We ran r2SCAN+rVV10 on the (101) surface of Hf2NiZnN [P4/nmm] (13.0 Å film) and found that its calculated E_g is 0.00 eV.

When Ba-site Na in cubic Ba3GeO5 [P-43m, No. 215] (1 in 12) is calculated with r2SCAN, the a is 5.518 Å, the average distance from the impurity site to the 6 nearest atoms is 2.597 Å and the volume change per atom is -2.798 %.

When neutral H at an interstitial site in rhombohedral SnSSe [R3m, No. 160] (24-atom cell, from the pure elements) is calculated with r2SCAN, the energy of formation is 0.52 eV.

When tetragonal InFeTi2 [P4/mmm, No. 123] is calculated with HSE06, the density of states within about 0.2 eV of the Fermi energy is 0.498 states/eV per atom and the average Fermi velocity is 3.429 10⁵ m/s.

We ran r2SCAN on the (110) surface of La5P4S [I4/mmm] (11.9 Å film) and found that its density of states within about 0.2 eV of the Fermi energy is 0.227 states/eV per atom.

When a (010) surface slab of ZnBeS2 (about 12 Å thick ({10-10} on the underlying hexagonal axes), with Se for the outermost S) is calculated with r2SCAN, the EA is 2.73 eV.

We ran r2SCAN+rVV10 on trigonal VMnCsCl6 [P312, No. 149] (remark: doubtful: the run may have ended in a false, metastable or unconverged electronic or spin state) and found that its calculated E_g is 0.00 eV.

When P substituting for Te in Y2Se2Te [Immm] (1 in 7) is calculated with SevenNet-0+D3(BJ) (machine-learned potential), the substitution energy is 0.83 eV.

We ran PBEsol on Sn-site Pd in chalcopyrite SnCdP2 (1 in 8) and found that its calculated E_gap (HOMO-LUMO) is 0.000 eV.

We ran B3LYP on wolframite-type MoMgO4 and found that its calculated largest E_g near the Fermi energy is 4.250 eV and its calculated E_gap (HOMO-LUMO) is 4.250 eV. When MoMgO4 (C2/m) is measured, the band gap is 4.97 eV (single crystal, optical absorption edge).

When neutral interstitial La in tetragonal Ir4TiLa2Ge3 [P-4m2, No. 115] (30-atom cell) is calculated with PBEsol (remark: doubtful: the average over energy may be far from the value at the Fermi level itself, and can even change the other way), the density of states within about 0.4 eV of the Fermi energy is 0.574 states/eV per atom.

When the (10-10) trigonal HfGa2CdO6 surface [P-3m1, No. 164] (11.9 Å film) is calculated with HSE06, the calculated direct gap E_g,dir is 2.787 eV.